{"formula": "InGaN2", "sg": "P3m1", "case": "neutral Ga vacancy (site 3 of 3), 36-atom cell, from the pure elements", "xc": "WC", "remark": "doubtful: it includes the strain energy of another functional's geometry", "E_f [eV]": 6.92}
{"formula": "CoNiGeSi", "sg": "P2₁", "case": "(100) surface plane, d_slab = 13.7 Å", "xc": "DFT-PBEsol", "density of states within about 0.2 eV of the Fermi energy [states/eV per atom]": 0.458}
{"formula": "orthorhombic ruthenium diboride", "case": "neutral interstitial B (Bᵢ), cell size N_atoms = 24", "xc": "AM05", "density of states within about 0.4 eV of the Fermi energy [states/eV per atom]": 0.282}
{"formula": "Fe₂CoCu", "sg": "Pmmm", "case": "(110) surface plane, d_slab = 6.2 Å", "xc": "DFT-PBEsol", "net spin moment [μ_B/atom]": 1.79}
{"formula": "ordered InP₀.₆As₀.₄", "sg": "Cm", "case": "neutral vacant P site (Va_P) (site 2 of 3), cell size N_atoms = 30", "xc": "DFT (LDA)", "calculated widest band gap in the vicinity of the Fermi level [eV]": 0.504, "calculated energy gap between occupied and unoccupied states [eV]": 0.000, "observed": "InP0.6As0.4 (alloy, F-43m): band gap = 0.93 eV (film, 4 K, photoluminescence)"}
{"formula": "Sn3CGe2", "sg": "P3m1", "xc": "DFT-PBEsol", "mean atomic volume [Å^3/atom]": 24.1}
{"formula": "Li₃Ga₂", "sg": "R3̄m", "case": "(0001) surface plane, d_slab = 4.6 Å", "xc": "revPBE", "vacuum work function [eV]": 2.12}
{"formula": "SeS₅", "sg": "P1", "xc": "MACE-MPA-0+D3(BJ) (machine-learned potential)", "remark": "doubtful: it relaxed to a cell whose proportions differ from the given one's by over 8%", "GH [GPa]": 4.11, "Hill Young's modulus EH [GPa]": 11.07, "mixing enthalpy (reference states: Se and S, both in space group P3121) [meV per atom]": 16.44, "Poisson's ratio (Voigt–Reuss–Hill average)": 0.346, "longitudinal sound velocity vl (polycrystalline) [km s⁻¹]": 2.683, "speed of sound (shear waves, polycrystal) [km s⁻¹]": 1.302}
{"formula": "Bi₃SbSeSTe₄", "case": "two-dimensional crystal", "xc": "r2SCAN+rVV10", "remark": "doubtful", "electron affinity χ [eV]": 4.30}
{"formula": "Ni2MnIn", "sg": "Fm-3m", "case": "(110) surface, 6.4 Å film", "xc": "DFT-PBEsol", "density of states within about 0.2 eV of the Fermi energy [states/eV per atom]": 0.738, "spin polarisation in the vicinity of the Fermi level [%]": -24.17, "largest atomic spin magnetic moment [Bohr magnetons]": 4.018}
{"formula": "In3PAsSb", "sg": "Cm", "case": "(010) surface, 4.4 Å film", "xc": "PW91", "IP [eV]": 5.06}
{"formula": "Ge₄Te₃SSe₄", "case": "two-dimensional crystal", "xc": "DFT-PBE", "calculated energy gap [eV]": 0.00}
{"formula": "CaBi₂", "sg": "Cmcm", "case": "(001) surface plane, d_slab = 9.1 Å", "xc": "MACE-MPA-0 (machine-learned potential)", "γ_surf [J/m2]": 0.43}
{"formula": "lithium cuprate (Li₂CuO₂)", "sg": "Immm", "case": "(010) surface plane, d_slab = 5.5 Å", "xc": "DFT-PBE", "remark": "doubtful: it includes the strain energy of another functional's geometry", "γ_surf [J/m2]": 0.62}
{"formula": "BaCd₂P₂", "sg": "P3̄m1", "case": "(101̄1) surface plane, d_slab = 3.4 Å", "xc": "LAK", "IP [eV]": 4.05}
{"formula": "Al₂InGaSb₄", "sg": "P4̄2m", "xc": "WC", "remark": "doubtful: it includes the strain energy of another functional's geometry", "energy relative to the composition-weighted average of Al₃InSb₄ and InGa₃Sb₄ in their P4̄3m forms [meV per atom]": 2.412}
{"formula": "NbSiAs", "sg": "P4/nmm", "case": "(100) surface, 10.4 Å film", "xc": "DFT-PBE", "density of states within about 0.2 eV of the Fermi energy [states/eV per atom]": 0.410}
{"formula": "SrZn₂Sb₂", "sg": "P3̄m1", "case": "Cu-on-Zn substitution (Cu_Zn), 1 out of 12", "xc": "DFT-PBE", "remark": "doubtful", "density of states within about 0.4 eV of the Fermi energy [states/eV per atom]": 0.137}
{"formula": "K2PdF4", "sg": "I4/mmm", "case": "(001) surface, 12.8 Å film", "xc": "DFT-PBEsol", "mean nearest-neighbor separation [Å]": 2.258, "film thickness t from the outermost nuclear positions [Å]": 10.53, "shortest interatomic distance [Å]": 2.053}
{"formula": "Pt₂S₂SeTe", "sg": "Cm", "xc": "DFT (LDA)", "formation energy from the elements [eV/atom]": -0.46}
{"formula": "VNiSi", "sg": "F4̄3m", "xc": "DFT-PBE", "formation energy from the elements [eV/atom]": -0.33}
{"formula": "ordered CdTe₀.₇₅Se₀.₂₅", "sg": "R3m", "case": "neutral vacant Cd site (Va_Cd) (site 1 of 2), (111) biaxial strain ε = -3%, 32-atom cell, relative to the pure elements", "xc": "PW91", "remark": "doubtful: it includes the strain energy of another functional's geometry", "E_f [eV]": 0.99}
{"formula": "Ta₂Nb₂AsP₃", "sg": "Pmm2", "case": "Si-on-P substitution (Si_P) (next to 6 Nb), 16.7% Si doping", "xc": "DFT-r2SCAN", "lattice constant a [Å]": 3.379, "unit-cell edge length b [Å]": 3.365, "c-axis length [Å]": 11.51, "avg. dopant–NN distance (6 neighbors) [Å]": 2.568, "change in average atomic volume [%]": 0.770}
{"formula": "Ga₂Al₂AsP₃", "sg": "Fmm2", "xc": "DFT-PBE", "formation energy from the elements [eV/atom]": -0.50}